According to r²SCAN, orthorhombic zinc germanium dinitride (space group Pna2₁) (uniaxial strain ε = +1.5% along [100]) has a mean electron effective mass of 0.19 electron masses.
At the GGA-PBEsol level, tetragonal SnIn₃Pd₁₂ (space group P4/mmm) (with the lattice vectors of Ag₁₂In₃Sn) shows a density of states within about 0.4 eV of the Fermi level of 0.843 states/eV per atom.
According to PET-MAD-S 1.6 (machine-learned potential), Pb2CdZnSe4 (space group Pm) has a formation energy of -0.64 eV per atom.
As measured, unstrained MgAl2O4 (Fd-3m) has a volume of 9.87 Å³/atom (diffraction). At the PET-MAD-S 1.6 (machine-learned potential) level, calcium titanate-type magnesium aluminum oxide (under biaxial strain of +1.2% in the (001) plane) shows a volume of 8.7 Å³ per atom.
According to MACE-MPA-0 (machine-learned potential), Ba2Mg2As2O (space group I4/mmm) has a shear modulus (Hill average) of 25.87 GPa, a Young's modulus (Hill average) of 62.06 GPa, an elastic constant C11 of 77.10 GPa, an elastic constant C12 of 33.62 GPa, an elastic constant C13 of 16.37 GPa and an elastic constant C33 of 42.85 GPa.
According to optB88-vdW, hexagonal Ga₃Pd₂ (space group P6₃/mmc) (remark: doubtful: it includes the strain energy of another functional's geometry) has a formation energy of -0.43 eV per atom.
Experiment gives GaS (3-layer polytype, R-3m) a band gap of 2.55 eV (film, room-temperature photoluminescence). At the r²SCAN+rVV10 level, rhombohedral GaS (gallium monosulfide) (space group R-3m) shows a theoretical band gap of 2.09 eV.
At the r²SCAN level, rhombohedral Pt₇Nb₆ (space group R-3m) shows a formation energy of -0.50 eV per atom.
At the LDA level, Kr (space group Fm-3m) (remark: doubtful) shows a hole mass (harmonic mean over directions) of 2.557 m_e.
At the BEEF-vdW level, rhombohedral Co₄TaTi₃ (space group R-3m) (remark: doubtful: a missing or small moment may come from starting with too little spin, or none) shows a density of states within about 0.2 eV of the Fermi level of 1.123 states/eV per atom.
At the GGA-PBEsol level, tetragonal CoMnCaBaO₅ (space group I4/mmm) (uniaxial strain ε = +1% along [001]) shows a net magnetic moment of 0.52 μB per atom.
At the GGA-PBEsol level, rhombohedral BiIn₂Te (space group R-3m) shows a theoretical band gap of 0.00 eV.
At the GGA-PBEsol level, Cr2Co3 (space group I4/mmm) (remark: doubtful) shows a net magnetic moment of 0.10 μB per atom.
According to HSE, rhombohedral RbBrI₆ (space group R-3m) (with the lattice vectors of KBrI₆) has a theoretical band gap of 1.92 eV.
At the rVV10 level, monoclinic VZrTiTe₆ (space group Cm) ((001) plane strained biaxially by +1.6%, remaining dimensions unchanged) shows a theoretical band gap of 0.00 eV.
At the vdW-DF-cx level, rhombohedral MnBr₃ (manganese(III) bromide) (space group R-3) (spin polarization neglected) shows a theoretical band gap of 0.00 eV.